[PET-MAD-S 1.6 (machine-learned potential)] ScB₃N₄ (space group No. 8): cell volume per atom = 8.5 Å³/atom
[PBE+D3(BJ)] zinc-blende MgTe: arithmetic mean of the Voigt and Reuss shear moduli = 11.05 GPa, Young's modulus (Voigt–Reuss–Hill average) = 30.05 GPa, C44 = 15.72 GPa, v_t (polycrystal) = 1.716 km s⁻¹, elastic Debye temperature θ_D = 178.2 K
[PBE+D3(BJ)] ordered Cd₀.₅Hg₀.₅BrI (space group No. 115), (001) biaxial strain, ε = -3% (remark: doubtful): mean clamped-ion dielectric constant = 5.004
[PBE] ordered Mg₀.₄Zn₀.₆O (space group No. 119): unit cell dimension a = 3.283 Å, lattice parameter c = 22.82 Å, density = 4.386 g/cm3, mean NN distance = 1.994 Å, minimum first-shell distance around Mg = 1.984 Å, maximum first-shell Mg–neighbour separation r_max = 1.985 Å
[PBE] MgZn2SSe2 (space group P-3m1): density = 5.043 g/cm3, mean NN distance = 2.647 Å, unit cell dimension a = 3.768 Å, lattice parameter c = 9.243 Å, average distance from the Zn site to its 6 nearest neighbors = 2.637 Å
[PBEsol] Ag₂PdSn (space group No. 6), -2% [001] uniaxial strain: maximum first-shell Sn–neighbour separation r_max = 3.136 Å, mean transverse strain ε_trans = 0.744 %
[SCAN] rock-salt NbC (space group No. 225), (001) biaxial strain, ε = +1.6%: cell volume per atom = 11.4 Å³/atom; vs measured: unstrained NbC (Fm-3m): volume = 11.16 Å³/atom (diffraction)
[MACE-MPA-0 (machine-learned potential)] SnSi3Ge4 (space group P-4m2): cell volume per atom = 23.3 Å³/atom
[r2SCAN] YCdInO₄ (space group No. 160), at p = 7.5 GPa: unit cell dimension a = 3.559 Å, lattice parameter c = 27.50 Å, density = 6.279 g/cm3, mean NN distance = 2.150 Å, average distance from the Y site to its 5 nearest neighbors = 2.126 Å
[PBE] Ta₇W (space group No. 229), (001) biaxial strain, ε = +4.5%: DOS near E_F (about ±0.2 eV) = 1.176 states/eV per atom, energy relative to the unstrained structure = 44.45 meV atom⁻¹, average in-plane stress (tensile positive) = 8.561 GPa
[PBE] Hf₃Ti₆Os₄Co (space group No. 194): cell volume per atom = 17.2 Å³/atom
[PBEsol] Mn₃Sn (space group No. 194), (0001) biaxial strain, ε = +1.6%: magnetic moment per atom = 1.25 μ_B/atom